Simulation summary

Q: What does DFT-HSE06 give for Lu$_{3}$SnC (Pm$\bar{3}$m)?
A: The density of states N(E) averaged over approximately E$_{F}$ ± 0.2 eV is 0.356 states/eV per atom.

Q: What does MACE-MPA-0 (machine-learned potential) give for La$_{3}$Y$_{3}$Zn$_{3}$Mg$_{2}$Al (Imm2)?
A: The V/N is 26.4 A^3/atom.

Q: What does DFT-r2SCAN give for Mg2CuGaSe4 (I-42m) (+0.8% uniaxial strain along [110])?
A: The V/N is 24.1 A^3/atom.

Task: estimate the DFT-r2SCAN result for As2 Bi1 Cs1 Zn4 (#123) (P = 2 GPa).
Answer: density of states N(E) averaged over approximately E$_{F}$ ± 0.2 eV 0.079 states/eV per atom

Task: estimate the DFT-PBEsol result for cotunnite-type calcium hydride (Pnma).
Answer: computed minimum direct energy gap 3.566 eV

Q: What does PET-MAD-S 1.6+D3(BJ) (machine-learned potential) give for Al$_{4}$Se$_{3}$S$_{3}$ (Cm)?
A: The formation energy is -1.14 eV atom⁻¹.

Task: estimate the DFT-HSE06 result for V$_{4}$GaSiC$_{2}$ (P$\bar{6}$m2).
Answer: V/N 11.3 A^3/atom

Task: estimate the SevenNet-0 (machine-learned potential) result for NaYBi$_{2}$O$_{6}$ (R3).
Answer: lowest q = 0 optical phonon frequency ν$_{opt}$ (minus sign if imaginary) 99.79 cm-1

Q: What does PBEsol+DMFT give for ZrMoSe3Te (P3m1) (at 1 GPa)?
A: The max. long-lived d moment (PM state) is 0.050 μ_B, the largest instantaneous d-shell magnetic moment is 1.789 μ_B and the quasiparticle mass enhancement is 1.002.

Q: What does revTPSS give for NbMnFe (Imma)?
A: The density of states N(E) averaged over approximately E$_{F}$ ± 0.2 eV is 1.273 states/eV per atom.

Q: What does optB86b-vdW give for KTl$_{2}$TaO$_{4}$ (Cm)?
A: The m$_{h}$* (harmonic average over directions) is 1.261 m₀.

Task: estimate the DFT-PBEsol result for Na$_{2}$Ni$_{2}$PdSe$_{4}$ (C2/m).
Answer: isotropic shear modulus μ (Hill approximation) 9.04 GPa, modulus of elasticity (Hill average) 24.65 GPa, maximum phonon frequency at Γ (simulation cell) 309.9 cm-1, ΔE$_{mix}$ vs. Fmmm Na$_{2}$Pd$_{3}$Se$_{4}$ and Fmmm Na$_{2}$Ni$_{3}$Se$_{4}$ -1.462 meV atom⁻¹, Hill-averaged Poisson ratio 0.363 and v$_{L}$ (polycrystal) 2.827 km/s

Experimentally, unstrained BeO (P63mc) has a volume of 6.90 Å³/atom (diffraction).
Q: What does DFT-r2SCAN give for wurtzite BeO (P63mc) (-1% uniaxial strain along [11-20])?
A: The V/N is 6.8 A^3/atom.

Task: estimate the PET-OMat-S (machine-learned potential) result for Mg2Cd3Se5 (Cm).
Answer: V/N 28.7 A^3/atom

Q: What does DFT-r2SCAN give for MgCdO$_{2}$ (Pmmn)?
A: The computed minimum direct energy gap is 2.198 eV.

Task: estimate the OFR2 result for InZn$_{2}$ (R$\bar{3}$m).
Answer: V/N 19.9 A^3/atom

Task: estimate the DFT-r2SCAN result for GdTeSe2O (P4/nmm).
Answer: magnetic moment 1.40 μ_B/atom

Q: What does DFT-HSE06 give for CaLaIrCu (P3m1)?
A: The V/N is 24.8 A^3/atom.

Task: estimate the SCAN+rVV10 result for MoNiRu (P$\bar{6}$m2).
Answer: formation energy 0.20 eV atom⁻¹

Task: estimate the DFT-PBEsol result for Cu2MnSnSSe3 (Cm).
Answer: V/N 22.0 A^3/atom

Q: What does DFT-r2SCAN give for In3Al5P6As2 (R3m) (remark: doubtful)?
A: The directionally averaged lattice thermal conductivity κ$_{L}$ at room temperature is 24.36 W m⁻¹ K⁻¹, the c-axis lattice thermal conductivity at room temperature is 11.18 W m⁻¹ K⁻¹ and the average lattice thermal conductivity of the isotopically pure crystal at room temperature is 24.40 W m⁻¹ K⁻¹.

Q: What does r²SCAN+D3(BJ) give for SOI$_{2}$ (P2$_{1}$/m)?
A: The formation energy is -0.48 eV atom⁻¹.

Q: What does DFT-HSE06 give for LaCd2HgSi (I4mm) (remark: without LO-TO splitting)?
A: The top zone-centre optical mode is 305 cm-1.

Q: What does DFT-r2SCAN give for InGa$_{5}$P$_{5}$As (P3m1)?
A: The m$_{h}$* (harmonic average over directions) is 0.267 m₀.